DFT results

formula, symmetry, case, theory, remark, result, experiment
2H-SSeW, No. 186, "neutral Se monovacancy, supercell of 24 atoms", HSE06@PBE, -, theoretical largest Eg near the Fermi energy 0.905 eV; theoretical gap between the highest occupied and lowest unoccupied levels 0.905 eV, "SSeW (P3m1): optical gap = 1.89 eV (film, 1 layer, 4 K, reflectance contrast and photoluminescence)"
Zn2GaAl3O8, R-3m, "neutral Zn vacancy, 28-atom cell", GGA-PBEsol, -, net spin magnetic moment per cell 2 Bohr magnetons; maximum spin magnetic moment on a single atom 0.397 Bohr magnetons, -
O6Ta2Zn, No. 5, "(001) surface, 11.7 Å thick layer", HSE06@PBE, -, IP 7.35 eV, -
Ca2Y2CAs2, P-6m2, -, GGA-PBEsol, -, elastic modulus C44 29.33 GPa, -
calcite-type CNiO3, -, -, GGA-PBE, not the ground state, average volume per atom 9.2 A^3/atom, volume = 9.05 Å³/atom (diffraction)
TiSiC2, P3m1, "(11-20) surface, 8.1 Å film", HSEsol, -, theoretical bandgap 1.76 eV, -
S4SnTi, No. 74, "(110) surface, 5.0 Å thick layer", RPBE, -, CBM depth below vacuum 5.10 eV, -
CrCS, Pmn21, "(100) surface, 4.3 Å film", GGA-PBEsol, doubtful: the cell's symmetry or starting geometry may have kept it from a lower structure, film thickness (nucleus to nucleus) 3.576 angstrom, -
1T-Se2Ti, -, "free-standing 2D crystal, 4-layer-thick film", GGA-PBE, -, work function φ 5.35 eV, -
BiCu2Sn, No. 187, -, GGA-PBEsol, -, unit-cell parameter a 4.234 angstrom; lattice constant c 5.062 angstrom; crystallographic density Dx 9.607 g/cc; mean nearest-neighbour (NN) spacing 2.609 angstrom; shortest interatomic distance 2.465 angstrom, -
Cl3I5In8, -, free-standing 2D crystal, vdW-DF-cx, doubtful: it includes the strain energy of another functional's geometry, alloy formation energy referenced to the corresponding InI and InCl sheets 26.91 meV per atom, -
TeO2, P43212, "(001) surface, 11.2 Å film", GGA-PBE, -, theoretical minimum direct energy gap 3.034 eV, "bulk TeO2 (alpha-TeO2 (paratellurite), P41212): smallest direct gap = 3.79 eV (powder, diffuse reflectance spectroscopy)"